Calculated properties

We ran DFT-PBEsol on Mn2Ti3GaS8 in R-3m (on the lattice of Mn2Cr3GaS8) and found that its mean distance to the nearest neighbour is 2.321 Å and its mean distance from the Ti site to its 6 nearest neighbours is 2.433 Å.
When SrO in P6₃/mmc, No. 194 (+2% biaxial strain in the (11-20) plane, other dimensions held) is calculated with DFT-HSE06, the calculated smallest direct gap is 4.314 eV, the median energy of the optical transitions is 10.18 eV, the energy relative to the unstrained cell is 8.683 meV/atom and the mean in-plane stress, positive in tension is 4.164 GPa. When unstrained SrO (NaCl type, Fm-3m) is measured, the smallest direct gap is 5.79 eV (single crystal, 2 K, direct gap at X point).
When Ag₂MgSiO₄ in I-4, No. 82 is calculated with DFT-r2SCAN, the formation energy is -1.98 eV per atom.
We ran BEEF-vdW on RuPt₄NiSi₄ in Amm2, No. 38 (remark: doubtful) and found that its density of states within about 0.2 eV of the Fermi level is 0.419 states/eV per atom.
When YZr₂Au₄Zn in R-3m, No. 166 is calculated with DFT-r2SCAN, the formation energy is -0.57 eV per atom.
When stannite Cu₂ZnGeSe₄ in I-42m, No. 121 is calculated with DFT-r2SCAN, the volume is 21.8 Å³ per atom. In the lab, it shows a volume of 21.73 Å³/atom (diffraction).
When TaNb₂MoCo₈ in P3m1, No. 156 (at 2.5 GPa) is calculated with HISS (remark: doubtful: the cell isn't fully relaxed), the density of states within about 0.4 eV of the Fermi level is 0.405 states/eV per atom, the spin polarisation near the Fermi level is 0.28 % and the largest spin moment on one atom is 2.175 μB.
When C₁₈H₈N₄S₂ in C2/m, No. 12 is calculated with HSE06+D3(BJ) (remark: doubtful), the hole mass (harmonic mean over directions) is 1.682 m_e.
When Mn₂Mo₃Pt₂Ni₃ in P4/mmm, No. 123 is calculated with r2SCAN-L, the density of states within about 0.2 eV of the Fermi level is 0.758 states/eV per atom, the spin polarisation near the Fermi level is -1.47 % and the largest spin moment on one atom is 3.615 μB.
We ran DFT-HSE06 on a two-dimensional (2D) nanosheet of TaWS₂Se₂ and found that its density of states within about 0.2 eV of the Fermi level is 0.286 states/eV per atom.
When WRu2Ni3Al4 in P4mm is calculated with SevenNet-0 (machine-learned potential), the lowest optical phonon at the zone centre (negative if imaginary) is 59.56 cm⁻¹.
We ran LAK on A15 V₃Au (+1.5% biaxial strain in the (111) plane, other dimensions held) and found that its calculated band gap is 0.00 eV. Measurements on unstrained V3Au (A15, Pm-3n) find a band gap of 0 eV (a metal, no gap).